Calculated properties

Task: estimate the HSE12s result for rhombohedral AsGa2In3N4 (R3m, No. 160).
Answer: calculated band gap 0.0 eV

Experiment gives InSn (phase not stated) a band gap of 0 eV (a metal, no gap).
Q: What does HSE03 give for cubic InSn (Pm-3m, No. 221)?
A: The calculated band gap is 0.0 eV.

Q: What does GW (G0W0@HSE06) give for Ba4PbO5 (I4) (+3% biaxial strain in the (001) plane)?
A: The calculated band gap is 3.9 eV.

Task: estimate the rVV10 result for BaPdTe (F-43m).
Answer: calculated band gap 0.3 eV

Task: estimate the HSE06 hybrid DFT result for Ga2Se2Te (R3m) (on the lattice of Sb2Se2Te).
Answer: calculated band gap 0.0 eV

Q: What does DFT (PBEsol) give for orthorhombic Ge6NbTi2 (C222, No. 21)?
A: The calculated band gap is 0.0 eV.

Q: What does r2SCAN meta-GGA give for triclinic GeO4Pb2 (P1, No. 1) (on the lattice of SnPb2O4)?
A: The calculated band gap is 1.9 eV.

Q: What does GW (G0W0@PBE) give for tetragonal C2Sr (P4_2/mnm, No. 136)?
A: The calculated band gap is 3.8 eV.

Task: estimate the v2-sregTM result for NiAs-type ScTe (-2% uniaxial strain along [1-100]).
Answer: calculated band gap 0.0 eV

Q: What does DFT (PBEsol) give for hexagonal GeTi2 (P-62m, No. 189)?
A: The calculated band gap is 0.0 eV.

As measured, LaLuO3 (perovskite, Pnma) has an optical gap of 5.6 eV.
Task: estimate the r2SCAN meta-GGA result for hexagonal LaLuO3 (P6_3/mmc, No. 194).
Answer: calculated band gap 3.7 eV

Q: What does HSE06 hybrid DFT give for orthorhombic CNVW3 (Imm2, No. 44) (+3% biaxial strain in the (010) plane)?
A: The calculated band gap is 0.0 eV.

Measurements on unstrained BaMn2Sb2 (tetragonal ThCr2Si2-type, I4/mmm) find a band gap of 0.41 eV (four-probe electrical resistivity).
Q: What does vdW-DF-C09 give for tetragonal BaMn2Sb2 (I4/mmm, No. 139) (+3% uniaxial strain along [100], other dimensions held) (remark: not the ground state)?
A: The calculated band gap is 0.0 eV.

Q: What does N12-SX give for triclinic O2S (P1, No. 1) (at 1 GPa)?
A: The calculated band gap is 4.3 eV.

Task: estimate the DFT (PBEsol) result for orthorhombic S2SeSr4Te (Pmmm, No. 47) (remark: doubtful: two programs disagree under PBEsol).
Answer: calculated band gap 1.9 eV

Q: What does GFN1-xTB (tight binding) give for orthorhombic C4Si3W (Amm2, No. 38) (-3% biaxial strain in the (001) plane)?
A: The calculated band gap is 0.0 eV.

Task: estimate the DD-r²SCANH result for monoclinic Cs2F4KTl (Cm, No. 8).
Answer: calculated band gap 7.2 eV

Q: What does HSE06 hybrid DFT give for hexagonal CGaRe2 (P6_3/mmc, No. 194)?
A: The calculated band gap is 0.0 eV.

Task: estimate the BLYP result for CuAl3 (C2/m).
Answer: calculated band gap 0.0 eV

Q: What does DFT (PBEsol) give for hexagonal InPt5 (P-62m, No. 189) (+1.6% biaxial strain in the (0001) plane)?
A: The calculated band gap is 0.0 eV.

Q: What does HISS give for GeSi5C6 (P31m) (on the lattice of SnSi5C6)?
A: The calculated band gap is 3.8 eV.

Task: estimate the HSE06 hybrid DFT result for CaMn2O5 (Pmmn).
Answer: calculated band gap 2.3 eV

Task: estimate the DFT (PBEsol) result for Hf2Si2SeS (P4mm) (on the lattice of Hf2Ge2SeS).
Answer: calculated band gap 0.0 eV

Q: What does DFT (PBEsol) give for RaAs2O6 (P-31m)?
A: The calculated band gap is 3.3 eV.

Q: What does HSE06 hybrid DFT give for triclinic Br2ClLu (P1, No. 1)?
A: The calculated band gap is 5.4 eV.

Task: estimate the DFT-LDA result for orthorhombic BaPb2 (Pnma, No. 62).
Answer: calculated band gap 0.0 eV

Experiment gives LaPt5 (P6/mmm) a band gap of 0 eV (CaCu5 type, a metal, no gap).
Q: What does r²SCAN-L give for hexagonal LaPt5 (P6/mmm, No. 191)?
A: The calculated band gap is 0.0 eV.

Task: estimate the rMS-RPBEl result for tetragonal Au4BNi2Ti2 (I4/mmm, No. 139).
Answer: calculated band gap 0.0 eV

Q: What does r²SCAN+D3(BJ) give for tetragonal F4La2SrTe2 (I4/mmm, No. 139)?
A: The calculated band gap is 1.1 eV.

Task: estimate the HSE06 hybrid DFT result for half-Heusler BiDyPt.
Answer: calculated band gap 0.0 eV

Q: What does SOGGA give for orthorhombic AlCuTi (Imma, No. 74)?
A: The calculated band gap is 0.0 eV.

Task: estimate the HSE06 hybrid DFT result for tetragonal Ge3Ta2 (I4/mmm, No. 139).
Answer: calculated band gap 0.0 eV